At the DFT (PBEsol) level, KNi2In9 intermetallic (P6/mmm) shows a unit cell dimension a of 8.697 Å and a lattice parameter c of 4.305 Å. Experimentally, it has a = 8.791, c = 4.238 Å (293 K, diffraction).
At the DFT (PBE) level, a Hg-for-In substitution (site 2 of 5) in ordered InAs0.6Sb0.4 (Cm) (Hg doping level: 10%) shows a unit cell dimension a of 14.97 Å, a unit-cell edge length b of 4.444 Å, a lattice parameter c of 11.09 Å, a mean distance between the dopant and its 4 nearest neighbours of 2.702 Å and a relative variation of the volume per atom of -0.169 %.
According to r2SCAN meta-GGA, ordered Sn0.75Ge0.25O2 (Immm) has a unit cell dimension a of 6.252 Å, a unit-cell edge length b of 6.620 Å and a lattice parameter c of 6.632 Å.
According to DFT (PBEsol), Fe3Co2Ni intermetallic (P4/mmm) has a unit cell dimension a of 2.848 Å, a lattice parameter c of 8.218 Å, a mass per unit volume of 8.574 g/cm3, a ⟨d_NN⟩ of 2.431 Å and a minimum interatomic distance of 2.426 Å.
According to DFT (PBE), Au substituting for Be in BeBr2 (P3121) (1 in 9) has a unit cell dimension a of 6.290 Å, a lattice parameter c of 7.204 Å, a mean distance between the dopant and its 4 nearest neighbours of 2.652 Å and a relative variation of the volume per atom of 3.205 %.
At the DFT (PBEsol) level, a S-for-N substitution (next to 1 Ga and 3 In) in ordered In0.5Ga0.5N (R3m) (S doping level: 7.14%) shows a unit cell dimension a of 3.395 Å, a lattice parameter c of 16.84 Å, a mean distance between the dopant and its 4 nearest neighbours of 2.394 Å and a relative variation of the volume per atom of 4.514 %.
At the DFT (PBE) level, Pb substituting for In (site 5 of 6) in In6Al2N7As (Cm) (1 in 12) shows a unit cell dimension a of 24.59 Å, a unit-cell edge length b of 3.518 Å, a lattice parameter c of 6.183 Å, a mean distance between the dopant and its 4 nearest neighbours of 2.332 Å and a relative variation of the volume per atom of 1.513 %.
According to DFT (PBEsol), ordered Sn0.5Ge0.25Si0.25 (P-4m2) has a unit cell dimension a of 4.279 Å and a lattice parameter c of 6.059 Å.
According to DFT (PBE), a Ga-for-Co substitution in Co3PtGeSi3 (R3) (Ga doping level: 16.7%) has a unit cell dimension a of 6.475 Å, a lattice parameter c of 8.612 Å, a mean distance between the dopant and its 13 nearest neighbours of 2.748 Å and a relative variation of the volume per atom of 6.661 %.
According to PBE+D3(BJ), Cl substituting for Te (site 2 of 3) in Sb2TeSe (P3m1) (1 in 9) has a unit cell dimension a of 4.198 Å, a lattice parameter c of 22.59 Å, a mean distance between the dopant and its 3 nearest neighbours of 2.944 Å and a relative variation of the volume per atom of 0.029 %.
According to DFT (PBE), N substituting for O (4-fold site) in Ca4Al6O13 (I-43m) (1 in 26) has a unit cell dimension a of 8.903 Å, a mean distance between the dopant and its 4 nearest neighbours of 2.445 Å and a relative variation of the volume per atom of 0.993 %.
According to DFT (PBEsol), MgIn2 (C2/m) has a unit cell dimension a of 10.29 Å, a unit-cell edge length b of 4.333 Å, a lattice parameter c of 3.356 Å, a mass per unit volume of 5.956 g/cm3, a ⟨d_NN⟩ of 3.174 Å and an angle between the a and c axes of the conventional cell of 108.8 deg.
At the DFT (PBEsol) level, a N-for-C substitution in Hf2CH (R-3m) (1 in every 7 substituted) shows a unit cell dimension a of 3.263 Å, a lattice parameter c of 15.53 Å, a mean distance between the dopant and its 6 nearest neighbours of 2.228 Å and a relative variation of the volume per atom of -0.771 %.
At the DFT (PBE) level, the magnesium nickel silver germanide MgNi2AgGe2 (Pmn2_1) shows a unit cell dimension a of 4.048 Å, a unit-cell edge length b of 6.637 Å, a lattice parameter c of 6.852 Å, a mass per unit volume of 7.123 g/cm3, a ⟨d_NN⟩ of 2.514 Å and a minimum interatomic distance of 2.393 Å.
At the DFT (PBE) level, Zn substituting for Al in AlCu (R-3m) (1 in 16) shows a unit cell dimension a of 2.777 Å, a lattice parameter c of 12.38 Å, a mean distance between the dopant and its 12 nearest neighbours of 2.697 Å and a relative variation of the volume per atom of -0.422 %.
At the DFT (PBEsol) level, ErTaO4 (I-4m2) shows a unit cell dimension a of 3.987 Å, a lattice parameter c of 10.91 Å, a mass per unit volume of 7.891 g/cm3, a ⟨d_NN⟩ of 2.009 Å and a minimum interatomic distance of 1.964 Å.